First-principles data

- Na2AuAs [Cmcm]: DFT-PBE volume 23 Å³ per atom
- tetragonal V2NaF6 [P42/mnm]: r2SCAN+U volume 12 Å³ per atom
- orthorhombic Rh5EuH2 [Cmmm]: DFT-r2SCAN volume 13 Å³ per atom
- trigonal Nb2Se3S [P3m1]: DFT (LDA) volume 20 Å³ per atom
- tetragonal MgLi2SiSe4 [I-4]: DFT-HSE06 volume 24 Å³ per atom
- monoclinic NaSb2 [C2/m]: DFT-HSE06 volume 31 Å³ per atom
- orthorhombic ThCs2O3 [Cmc21]: r2SCAN+rVV10 volume 25 Å³ per atom
- rhombohedral FeCrB2O6 [R-3]: r2SCAN+U volume 9 Å³ per atom
- tetragonal LaF3 [I4/mmm]: DFT-r2SCAN volume 12 Å³ per atom [expt.: LaF3 (P-3c1): volume = 13.69 Å³/atom (diffraction)]
- orthorhombic CrCo2S6 [Pnnm]: DFT-PBE volume 14 Å³ per atom
- KNiBO3 [P213]: r2SCAN+U volume 13 Å³ per atom
- tetragonal PtSc3N [P4/mmm]: DFT-r2SCAN volume 16 Å³ per atom
- cubic Cu3SrO4 [Pm-3n], no spin: DFT-PBE volume 12 Å³ per atom
- Na3CaBiO5 [P-1]: DFT-r2SCAN volume 13 Å³ per atom
- trigonal NaPF6 [P-31c]: DFT-r2SCAN volume 12 Å³ per atom [expt.: NaPF6 (Fm-3m): volume = 13.79 Å³/atom (diffraction)]
- cubic CuMgLiSi [F-43m]: DFT-PBE volume 14 Å³ per atom
- orthorhombic Hg2LaF7 [Imm2]: DFT-r2SCAN volume 14 Å³ per atom
- cubic PtSr2 [Fm-3m]: DFT-r2SCAN volume 33 Å³ per atom
- AgBiP2Se6 [R-3]: r2SCAN+rVV10 volume 26 Å³ per atom [expt.: volume = 25.30 Å³/atom (293 K, diffraction)]
- orthorhombic Ta2Bi2Li2O9 [Pbam]: DFT-r2SCAN volume 14 Å³ per atom
- orthorhombic RbSiON [Pca21]: DFT-r2SCAN volume 15 Å³ per atom
- cubic Rh6WMg [Fm-3m]: DFT-r2SCAN volume 14 Å³ per atom
- tetragonal NiRb2O2 [I4/mmm]: DFT-r2SCAN volume 23 Å³ per atom [expt.: volume = 22.82 Å³/atom (diffraction)]
- orthorhombic CuSiO2F2 [Cmcm]: r2SCAN+rVV10 volume 12 Å³ per atom
- rhombohedral ZnCdTe2 [R3m]: r2SCAN+D3 volume 31 Å³ per atom
- cubic Be4SeF6 [F-43m]: r2SCAN+rVV10 volume 16 Å³ per atom
- tetragonal CoLiAs [P4/nmm]: DFT-PBE volume 14 Å³ per atom
- trigonal AgC2N3 [P3121]: r2SCAN+rVV10 volume 13 Å³ per atom [expt.: AgC2N3 (Pnma): volume = 14.53 Å³/atom (diffraction)]
- LaHfO2N [Ima2]: DFT-r2SCAN volume 14 Å³ per atom
- FeCrF6 [R-3]: r2SCAN+U volume 12 Å³ per atom
- MnPdF5 [P-1]: DFT-r2SCAN volume 14 Å³ per atom
- monoclinic MnLiSi2O6 [C2/c]: DFT-r2SCAN volume 10 Å³ per atom